Calculations on CdHgTe2 (P3m1) with DFT-PBE yield a volume per atom of 36 A^3/atom. Calculations on the neutral point defect V_C in tetragonal Si3CGe2 (I-4m2) (30-atom supercell, referenced to the pure elements) with PET-MAD-S 1.6 (machine-learned potential) yield an E_form of 0.1 eV. With rev-vdW-DF2, we obtain for the neutral point defect Se_S in monoclinic PtPdSe2S2 (P21/c) (simulation box of 24 atoms) a mean outward displacement of first-shell atoms from the defect site of 0.049 Å and a largest displacement of a host atom of 0.073 Å. With HSEsol, we obtain for trigonal ordered Sc0.5In0.5N (P3m1) ((0001) biaxial strain, ε_∥ = -2%) a calculated largest energy gap near the Fermi level of 2.457 eV and a calculated highest occupied to lowest unoccupied eigenvalue gap of 2.457 eV. With DFT-PBEsol, we obtain for trigonal YGa2ScN4 (P3m1) a volume per atom of 14 A^3/atom. Calculations on the point defect As_S (site 3 of 3) in hexagonal ordered WS1.5Se0.5 (P-6m2) (substitution level 1/18) with PBE+D3(BJ) yield an energy of substitution of 2.1 eV. Experiment gives MnP (Pnma) an ordered moment of 1.29 μB (for Mn). With DFT-r2SCAN, we obtain for MnP (Pnma) an average DOS within approximately ±0.4 eV of the Fermi level of 0.447 states/eV per atom, a spin polarization ratio near the Fermi energy of -45.67 % and a highest spin magnetic moment among all atomic sites of 1.614 μ_B. With DFT-PBE, we obtain for monoclinic Ti2Cr6CN3 (C2) a ΔH_f of -0.6 eV atom⁻¹.